| formula | space group | system | functional | remark | result | experiment |
|---|---|---|---|---|---|---|
| YGaN2 | P3m1 | -1.2% biaxial strain in the (0001) plane | PET-OMat-S (machine-learned potential) | - | energy relative to the unstrained cell 2.264 meV/atom; mean in-plane stress, positive in tension -2.051 GPa | - |
| 19H-SiC | P3m1, #156 | ε_biax = +1% in the (10-10) plane | DFT (PBE) | - | energy relative to the unstrained cell 2.953 meV/atom; mean in-plane stress, positive in tension 5.168 GPa | - |
| trigonal Mo1 S2 Se2 W1 | P3m1, #156 | (0001)-plane biaxial strain: +1.5%, cell clamped out of plane | PBE+D3(BJ) | - | mean distance to the nearest neighbour 2.459 Å; shortest distance from Se to its first shell of neighbours 2.531 Å; longest distance from Se to its first shell of neighbours 2.538 Å | - |
| trigonal Ga1 In5 N6 | P3m1, #156 | uniaxial [0001] strain of +2.4%, laterally clamped | DFT (PBEsol) | - | energy relative to the unstrained cell 6.320 meV/atom; uniaxial stress, positive in tension 5.862 GPa | - |
| orthorhombic Mo1 Se6 W1 | Pmma, #51 | under 1 GPa | optB88-vdW | - | calculated band gap 0.00 eV | - |
| orthorhombic Cs1 Sc1 Se1 Te1 | Fmmm, #69 | - | DFT (PBE) | - | density 4.110 g/cm³; mean distance to the nearest neighbour 2.938 Å; lattice constant a 7.450 Å; lattice constant b 12.56 Å; lattice constant c 13.28 Å; mean distance from the Sc site to its 4 nearest neighbours 2.717 Å | - |
| trigonal Pb2 Sc2 Se5 | P3m1, #156 | ordered, space group P3m1, 29% unlike pairs | PET-OMAD-S (machine-learned potential) | doubtful: it includes the strain energy of another functional's geometry | energy relative to the P-3m1 order with 29% unlike pairs 54.95 meV/atom | - |
| KBeMnF6 | P21/m | - | PBE+U | - | largest spin moment on one atom 3.850 μB | - |
| tetragonal Bi1 In1 N4 Sc2 | P4/mmm, #123 | (001)-plane biaxial strain: +2%, cell clamped out of plane | DFT (PBEsol) | - | mean distance to the nearest neighbour 2.361 Å; shortest distance from Sc to its first shell of neighbours 2.361 Å; longest distance from Sc to its first shell of neighbours 2.385 Å | - |
| trigonal C4 Hf3 Ti3 | P3m1, #156 | - | DFT (r2SCAN) | doubtful | density of states within about 0.2 eV of the Fermi level 0.278 states/eV per atom | - |
| Mo3AlC2 MAX phase | - | - | PET-OMAD-S (machine-learned potential) | - | bulk modulus 212 GPa | - |
| trigonal Ag2 In3 | P-3m1, #164 | - | PET-OMat-S (machine-learned potential) | - | bulk modulus 53 GPa | - |
| Sb2Te3 | R-3m | at 2 GPa | PBE+D3(BJ) | - | lowest optical phonon at the zone centre (negative if imaginary) 57.19 cm⁻¹ | - |
| HfSiO4 | Cmmm | - | DFT-LDA | - | lowest optical phonon at the zone centre (negative if imaginary) 137.6 cm⁻¹; mean electronic relative permittivity 4.303; long-wavelength refractive index (mean over directions) 2.074 | HfSiO4 (phase not stated): electronic permittivity 3.8 |
| In5Sc3N8 | P-42m | - | SevenNet-l3i5 (machine-learned potential) | without LO-TO splitting | top optical phonon 591 cm⁻¹ | - |
| cubic Cd3 S4 Zn1 | P-43m, #215 | - | HSE06@PBE | - | calculated band gap 2.31 eV | - |
| monoclinic Al1 Ga1 O3 | Cm, #8 | - | HSE06@PBE | - | calculated smallest direct gap 4.958 eV | Al1 Ga1 O3 (alloy, R-3c): band gap 6.45 eV (film, XPS energy-loss onset) |
| monoclinic Al3 As3 In1 N1 | Cm, #8 | (001)-plane biaxial strain: +3%, cell clamped out of plane | HSE06@PBE | - | calculated smallest direct gap 0.876 eV | - |
| monoclinic S1 Se1 W1 | Cm, #8 | ε_biax = +1.6% in the (100) plane | PBE+D3(BJ) | - | lattice constant a 25.50 Å; lattice constant b 3.267 Å; lattice constant c 5.654 Å; density 8.523 g/cm³; mean distance to the nearest neighbour 2.459 Å; shortest distance from S to its first shell of neighbours 2.410 Å | - |
| P2TaOsO8 | I-4 | - | DFT (PBE) | doubtful: the cell isn't fully relaxed | density of states within about 0.4 eV of the Fermi level 0.829 states/eV per atom | - |
| trigonal Cl1 Mn2 P1 | P3m1, #156 | ↑↓↑↓ spin stacking of (0001) planes | PW91 | - | net moment 0.49 μB per atom | - |
| tetragonal O4 Ti1 V1 | I-4m2, #119 | +0.5% uniaxial strain parallel to [001] | DFT (PBE) | - | mean transverse strain -0.141 % | - |
| tetragonal Ca2 O6 Ti1 Zr1 | P4mm, #99 | - | MACE-MPA-0 (machine-learned potential) | doubtful: it relaxed to a cell whose proportions differ from the given one's by over 8%; without LO-TO splitting | top optical phonon 758 cm⁻¹ | - |
| β-Sn3N4 | P63/m | - | MACE-MPA-0 (machine-learned potential) | without LO-TO splitting | top optical phonon 705 cm⁻¹ | - |